DFT results

In2Bi2Te3Se2 (R-3m) | hybrid DFT (HSE06) | calculated electronic band gap 0.6 eV
Ti2Cs2O5 (C2/m) | hybrid DFT (HSE06) | calculated electronic band gap 5.2 eV
Cu2BeHfTe4 (P-42m) | hybrid DFT (HSE06) | calculated electronic band gap 1.9 eV
Hf2Na2Sb2O (I4/mmm) | DFT (r2SCAN) | calculated electronic band gap 0.0 eV
TlCuSe (P4/nmm) | r2SCAN+rVV10 | calculated electronic band gap 0.1 eV [lab value: TlCuSe (P4/nmm): band gap 0.56 eV (polycrystal, doped, Arrhenius fit of Hall carrier density)]
AgIn3Se5 (C222) | hybrid DFT (HSE06) | calculated electronic band gap 1.0 eV
ZnInGaS4 (I-4) | hybrid DFT (HSE06) | calculated electronic band gap 3.0 eV
ScLi3P2 (P-3m1) | DFT (r2SCAN) | calculated electronic band gap 0.1 eV
β-HfNBr (R-3m) | hybrid DFT (HSE06) | calculated electronic band gap 2.8 eV
matlockite-type CaClF | hybrid DFT (HSE06) | calculated electronic band gap 7.3 eV
ZnWN2 (P63/mmc) | an optimally tuned hybrid with spin-orbit coupling | calculated electronic band gap 0.9 eV
SbCl (P21/m) | r2SCAN+D4 | calculated electronic band gap 0.0 eV
NbYN2 (P63/mmc) | hybrid DFT (HSE06) | calculated electronic band gap 0.3 eV
K2ZnC2O6 (C2/m) | hybrid DFT (HSE06) | calculated electronic band gap 5.2 eV
ZrHg6Zn (Fm-3m) | DFT (r2SCAN) | calculated electronic band gap 0.0 eV
NbZrYN3 (R3m) | r2SCAN+rVV10 | calculated electronic band gap 0.0 eV
Sn2SO4F2 (C2/c) | hybrid DFT (HSE06) | calculated electronic band gap 4.7 eV
Ba2ThMn2As4 (C2/m) | hybrid DFT (HSE06) | calculated electronic band gap 0.8 eV
Rb2O (P-3m1) | HSE06 with spin-orbit coupling | calculated electronic band gap 1.5 eV
ThLa2O4Te (P4/mmm) | DD-r2SCANH with spin-orbit coupling | calculated electronic band gap 3.1 eV
IrPS (Pmn21) | hybrid DFT (HSE06) | calculated electronic band gap 2.1 eV
H3SI (P63mc) | hybrid DFT (HSE06) | calculated electronic band gap 5.1 eV
TmOI (P4/nmm) | hybrid DFT (HSE06) (remark: 4f levels left out) | calculated electronic band gap 4.3 eV
Au2YSi2 (I4/mmm) | DFT (r2SCAN) | calculated electronic band gap 0.0 eV